Computed values

When HfTa3CN3 (Pm-3m) is calculated with DFT (PBEsol), the formation energy from the elements is -1.21 eV per atom.
We ran r²SCAN+D4 on In2AlAs2N (Imm2) (remark: doubtful: it includes the strain energy of another functional's geometry) and found that its formation energy from the elements is -0.31 eV per atom.
When YRhTe (F-43m) (on the lattice of ScRhTe) is calculated with HSE06 hybrid DFT, the computed bandgap energy is 1.18 eV.
When CuAlSnSe4 (I-4) is calculated with DD-RSH-CAM, the computed smallest valence-to-conduction band gap at the same k-point is 1.941 eV.
When ordered Zn0.5Hg0.5S0.25Se0.75 (P3m1) is calculated with r2SCAN meta-GGA (remark: without LO-TO splitting), the highest phonon wavenumber at q = 0 (without LO–TO splitting) is 306 cm^-1.
When TiCu3Zn4 (P4/mmm) is calculated with MS-PBEl, the computed bandgap energy is 0.00 eV.
When KBrCl2 (R-3m) (+1.5% shear strain between [1-100] and [0001]) is calculated with HSE06 hybrid DFT, the computed smallest valence-to-conduction band gap at the same k-point is 4.004 eV, the strain-induced change in total energy is 0.014 meV/atom and the τ is 0.008 GPa.
When magnesium silicide (Fm-3m) (-1.2% uniaxial strain along [001]) is calculated with DFT (PBEsol), the strain-induced change in total energy is 1.077 meV/atom and the stress along the uniaxial loading direction (positive for tension) is -1.357 GPa.
When Ti2V (Cmcm) is calculated with DFT (PBEsol), the formation energy from the elements is 0.11 eV per atom.
When AsN2F5 (Immm) is calculated with r²SCAN+D3(BJ), the formation energy from the elements is -1.65 eV per atom.
When GaB2Sb3 (P3m1) is calculated with PET-OMAD-S (machine-learned potential) (remark: without LO-TO splitting), the highest phonon wavenumber at q = 0 (without LO–TO splitting) is 577 cm^-1.
When Na2AgCl3 (Immm) (+2% biaxial strain in the (001) plane) is calculated with r²SCAN+rVV10, the strain-induced change in total energy is 2.875 meV/atom and the average of the two in-plane principal stresses (tension taken as positive) is 1.068 GPa.
When Cd5ZnSe4Te2 (P3m1) is calculated with HSE06 hybrid DFT, the computed smallest valence-to-conduction band gap at the same k-point is 0.850 eV.
We ran optB88-vdW on AuSn (I4/mmm) and found that its formation energy from the elements is -0.16 eV per atom. As measured, AuSn (hexagonal, P63/mmc) has a formation enthalpy of -30.5 kJ/mol (298 K).
We ran rVV10 on Fe2Ga2S5 (P-3m1) (+2.4% uniaxial strain along [11-20], other dimensions held) (remark: not the ground state) and found that its magnetization M is 0.81 μB per atom.
We ran optB88-vdW on MgHfPd2 (Fm-3m) (remark: without LO-TO splitting) and found that its highest phonon wavenumber at q = 0 (without LO–TO splitting) is 266 cm^-1.
When Al5BN6 (P31m) is calculated with r2SCAN meta-GGA, the lattice parameter a is 5.237 angstrom, the cell parameter along the c axis is 4.828 angstrom, the mass per unit volume is 3.327 g/cm3, the nearest-neighbor distance averaged over all atoms is 1.763 angstrom, the smallest first-neighbour distance of boron is 1.600 angstrom and the maximum distance from B to its first-shell neighbors is 1.646 angstrom.
We ran DFT-LDA on Sc3AgAl3Ge2 (P-62m) and found that its mean atomic volume is 17.0 Å^3/atom.
We ran DFT (PBEsol) on austenite Mn2NiGa (remark: doubtful: the cell is unstable against strain in DFT) and found that its elastic modulus C11 is 126.6 GPa, its elastic modulus C12 is 171.8 GPa and its elastic modulus C44 is 125.1 GPa.
When RbSnP (R3m) (on the lattice of KSnP) is calculated with HSE06 hybrid DFT, the computed smallest valence-to-conduction band gap at the same k-point is 1.399 eV.
When Ag2LuGaSe4 (I-4) is calculated with PBE0, the elastic modulus C33 is 65.25 GPa, the elastic modulus C44 is 15.23 GPa, the polycrystalline Poisson's ratio ν (Hill average) is 0.387, the longitudinal wave velocity of the polycrystalline aggregate is 3.352 km s⁻¹, the shear sound speed (polycrystalline) is 1.441 km s⁻¹ and the θD from the mean sound velocity is 160.7 K.
When Nb2Ni (I4/mcm) is calculated with TM, the mean atomic volume is 15.4 Å^3/atom.
When KLi2SbSe4 (I-42m) is calculated with r2SCAN meta-GGA, the computed bandgap energy is 1.67 eV.
We ran BLYP on RhAuAg4 (Pmmm) and found that its average DOS within approximately ±0.2 eV of the Fermi level is 0.589 states/eV per atom, its spin polarization around the Fermi energy is -27.21 % and its maximum local spin moment is 0.412 μ_B.
We ran r2SCAN meta-GGA on lithium aluminum selenide (P-4m2) and found that its mean atomic volume is 22.8 Å^3/atom.
When La2Rh4NiPdB2 (I4/mmm) is calculated with LAK, the average DOS within approximately ±0.4 eV of the Fermi level is 0.212 states/eV per atom.
When anatase titanium dioxide (I4_1/amd) is calculated with r²SCAN0, the computed bandgap energy is 4.70 eV. Experimentally, it has a band gap of 3.2 eV (anatase).
We ran HSE06 hybrid DFT on Ga2NAs (P-4m2) and found that its computed bandgap energy is 0.00 eV.
We ran DFT-LDA on TaAgZn2 (P4mm) and found that its average DOS within approximately ±0.2 eV of the Fermi level is 0.319 states/eV per atom and its average Fermi velocity is 6.942 10⁵ m/s.
We ran LDA (VWN) on TiRh3 (Pm-3m) (-3% uniaxial strain along [111]) and found that its average DOS within approximately ±0.2 eV of the Fermi level is 0.920 states/eV per atom and its average Fermi velocity is 4.080 10⁵ m/s.
When ordered Sn1.5Si1.5Pb (P3m1) is calculated with optPBE-vdW, the min. optical phonon freq. at Γ (imag. as negative) is 28.97 cm^-1.
We ran r2SCAN meta-GGA on InGaSc4N6 (Cm) and found that its direction-averaged hole mass mh (harmonic mean) is 0.552 m0.